Calculated properties

ordered In0.75Ga0.25P [Cm], biaxial ε∥ = -1.5%, (001) plane by DFT-LDA (remark: doubtful: the gap is so narrow that the bands may be inverted) → orientationally averaged effective hole mass (harmonic average) 0.094 m₀
TiZn2Ge [P4/mmm] by SevenNet-0 (machine-learned potential) → modulus of rigidity (Hill average) 12.03 GPa, Hill-averaged Young's modulus 34.73 GPa, elastic constant C11 139.7 GPa, elastic constant C12 117.4 GPa, elastic constant C13 79.97 GPa, elastic constant C33 111.4 GPa
wurtzite CdSe [P63mc] by PET-MAD-S 1.6 (machine-learned potential) → bulk elastic modulus 48 GPa [experimental value: bulk modulus = 53.2 GPa (ultrasonics)]
cadmium vanadium tin oxide CdV2SnO6 [R3] by GGA-PBEsol → heat of formation -1.88 eV atom⁻¹
CoPtNi2 intermetallic [R-3m] by GGA-PBE → net magnetization 0.85 μB per atom
cesium niobium selenide CsNbSe3 [Pm-3m] by GGA-PBEsol → heat of formation -0.82 eV atom⁻¹
ordered Li4Si0.5Ge0.5O4 [Amm2], +0.8% axial strain in the [010] direction by GGA-PBEsol → mean atomic volume 9.3 Å³/atom
yttrium scandium aluminum nitride YSc2Al2N5 [R3m], -3% (0001) biaxial strain, out-of-plane dimension fixed by GGA-PBEsol → energy difference ΔE with respect to the unstrained lattice 34.42 meV per atom, ⟨σ∥⟩ (tension positive) -18.10 GPa
cubic perovskite SrCoO3 [Pm-3m], biaxial ε∥ = +1%, (001) plane by PET-OMat-S (machine-learned potential) → mean atomic volume 11.6 Å³/atom [experimental value: unstrained SrCoO3 (Pm-3m): volume = 11.23 Å³/atom (diffraction)]
InB2Sb3 [Imm2] by GGA-PBE → mean atomic volume 23.2 Å³/atom
zinc-blende GaN [F-43m] by MACE-MPA-0 (machine-learned potential) → heat of formation -0.52 eV atom⁻¹ [experimental value: GaN (P63mc): formation enthalpy = -37.7 kcal/mol (standard heat of formation extracted from N2 equilibrium pressure curve, equilibrium N2 pressure)]
calcium magnesium fluoride Ca3MgF8 [Cmmm], biaxial ε∥ = -3%, (010) plane by GGA-PBE → unit-cell edge length a 7.332 angstrom, lattice constant b 10.96 angstrom, unit-cell edge length c 3.728 angstrom, density ρ 3.287 g/cm3, avg. NN distance rNN 2.236 angstrom, shortest center-to-vertex distance in the Mg coordination polyhedron 2.176 angstrom